[PET-OMat-S (machine-learned potential)] γ-AlTi (P4/mmm, #123): volume = 16.2 Å³/atom
[PET-OMAD-S (machine-learned potential)] rock-salt MgS: volume = 17.4 Å³/atom [experimental value: volume 17.61 Å³/atom (diffraction)]
[PBE] WTa4C5 (R-3m, #166), biaxially strained by -0.75% in the (0001) plane: volume = 11.0 Å³/atom
[PBE+D3(BJ)] VSe2 (P-3m1, #164): volume = 18.8 Å³/atom
[WC] TaTiO4 (Cmmm, #65): volume = 11.1 Å³/atom
[rSCAN] Fe4N (Pm-3m, #221), uniaxial strain ∥ [001]: +0.5% (remark: doubtful): volume = 10.9 Å³/atom [experimental value: unstrained Fe4N (P-43m): volume 10.89 Å³/atom (diffraction)]
[rigid-ion Morse (force field)] BaSr2Ge3O9 (P4/mmm), +1.5% biaxial strain in the (110) plane: volume = 11.7 Å³/atom
[optB88-vdW] CSi3 (Fmm2, #42): volume = 16.1 Å³/atom